Calculated properties

3R-WS2, +2% uniaxial strain along [0001] by PBE+D3(BJ) → average strain perpendicular to the loading direction -0.083 %
rutile SnO2, +2% biaxial strain in the (001) plane by DFT-PBEsol → average volume per atom 12.4 Å³/atom; vs lab value: unstrained SnO2 (P42/mnm): volume = 11.91 Å³/atom (diffraction)
Cs5RbBr6 (P2/m) by DFT-PBE → unit-cell edge length a 9.753 Å, b-axis length 4.360 Å, lattice parameter c 12.34 Å, theoretical density 4.101 g/cm³, mean distance to the closest neighbouring atom 3.745 Å, cell angle beta (conventional cell) 108.4 degrees
tetragonal ZrO2 by PBE0@PBE → theoretical energy band gap 6.81 eV; vs lab value: band gap = 5.8 eV (tetragonal)
ZrSnO4 (Pmn21, no. 31) by DFT-PBEsol → theoretical density 6.068 g/cm³, mean distance to the closest neighbouring atom 2.074 Å, unit-cell edge length a 3.226 Å, b-axis length 9.637 Å, lattice parameter c 4.822 Å, average distance from the Zr site to its 6 nearest neighbors 2.095 Å
CaB2PtO6 (R-3, no. 148) by SCAN → average electron effective mass 2.40 m_0
MoPtSe4 (P-6m2, no. 187) by DFT (LDA) → ΔHf -0.30 eV atom⁻¹
Ga6PAs5 (P3m1), +2.4% biaxial strain in the (10-10) plane by PBE0@PBE → theoretical energy band gap 1.53 eV
CuInTe2, 2D slab by HSEsol → theoretical Eg^dir 1.527 eV
Ga2AsSb (Pmm2, no. 25) by DFT-PBEsol → average volume per atom 25.5 Å³/atom
Sc3InGa2N6 (C2/m), C2/m order with 53% unlike pairs by PET-OMAD-S (machine-learned potential) → energy relative to the C2 ordering -1.449 meV per atom
In2SbI (P63mc, no. 186), +1% biaxial strain in the (0001) plane by PBE+D3(BJ) → average volume per atom 40.6 Å³/atom
Ba2PbAs2 (Cmc21, no. 36) by PBE0@PBE → theoretical Eg^dir 1.478 eV
Mn3Ir (P63/mmc), +0.8% biaxial strain in the (10-10) plane by DFT-PBE → average DOS within approximately ±0.2 eV of the Fermi level 1.122 states/eV per atom, energy difference ΔE with respect to the unstrained lattice 2.656 meV per atom, direction-averaged in-plane stress σip (positive for tension) 4.425 GPa
MgSnSeTe (P-6m2, no. 187), at 0.5 GPa by r²SCAN+rVV10 → volume change -1.758 %
L12-ordered AgAu3 by PET-OMat-S (machine-learned potential) (remark: without LO-TO splitting) → highest Γ-point phonon frequency 143 1/cm
cuprite Cu2O, +2% uniaxial strain along [110] by GW (G0W0@LDA) → theoretical Eg^dir 1.346 eV; vs lab value: unstrained Cu2O (cuprite, Pn-3m): band gap = 2.17 eV (single crystal, 1.2 K, optical absorption)
Li4FeOsO6 (C2, no. 5) by PBE+U → maximum local spin moment 4.220 μ_B
WSeTe (P63mc, no. 186) by DFT-PBE → theoretical energy band gap 0.67 eV
Co3Ag (Pmmm), +3% biaxial strain in the (001) plane by DFT-r2SCAN → magnetization M 1.44 Bohr magnetons per atom
NbMoS4 (P-6m2), +1% uniaxial strain along [1-100] by PBE+D3(BJ) → unit-cell edge length a 3.244 Å, lattice parameter c 11.95 Å, theoretical density 4.865 g/cm³, mean distance to the closest neighbouring atom 2.432 Å, shortest S nearest-neighbour distance 2.414 Å, first-shell S bond distance (max.) 2.455 Å
CdCl2 (R-3m, no. 166) by PBE+D3(BJ) → compression modulus 22 GPa
CdSn3Se4 (P4mm, no. 99) by r²SCAN+rVV10 → theoretical energy band gap 0.00 eV
CaZrBi2 (R-3m, no. 166) by DFT (LDA) → theoretical energy band gap 0.00 eV
AgNaCl2 (R-3m) by DFT-PBEsol → ΔHf -1.12 eV atom⁻¹
V3Fe8CdO16 (Pmm2) by PBE+U → magnetization M 0.11 Bohr magnetons per atom
Na4TiP2O9 (Cmme, no. 67), +4.5% shear strain between [010] and [100] by DFT-PBEsol → mean distance to the closest neighbouring atom 1.772 Å, shortest P nearest-neighbour distance 1.524 Å, first-shell P bond distance (max.) 1.581 Å
WMoSe2Te2 (P-6m2), +2.4% biaxial strain in the (0001) plane, other dimensions held by DFT (LDA) (remark: doubtful: the gap is so narrow that the bands may be inverted) → average electron effective mass 0.61 m_0
V2TaNbO8 (C2/m, no. 12) by DFT-PBEsol → average DOS within approximately ±0.4 eV of the Fermi level 0.529 states/eV per atom, spin polarisation of the electronic states near the Fermi level 86.51 %, maximum local spin moment 1.652 μ_B
Ta2AuAg (Pmmm, no. 47) by MACE-MPA-0 (machine-learned potential) → average volume per atom 17.4 Å³/atom
cubic perovskite BiAlO3 (Pm-3m) by DFT-PBEsol → average volume per atom 10.6 Å³/atom
NiCu3Al4 (P4/mmm, no. 123), -0.75% biaxial strain in the (110) plane by PET-OMat-S (machine-learned potential) → average volume per atom 12.8 Å³/atom